Calculated properties

MoCrS2Se2 (P3m1), -1.2% biaxial strain in the (0001) plane / DFT-LDA / calculated smallest direct gap: 0.723 eV
La1 O3 Sc1 (I4/mcm) / DFT (PBE) / calculated smallest direct gap: 3.292 eV; vs lab value: La1 O3 Sc1 (Pnma): band gap = 6.0 eV (onset of optical conductivity)
Ce1 O1 S1 (F-43m) / PBE+D3(BJ) / calculated smallest direct gap: 1.214 eV
Br6 Cd1 Cs2 Pb1 (Fm-3m), (001) biaxial strain, ε = -2% / hybrid DFT (HSE06) / calculated smallest direct gap: 3.509 eV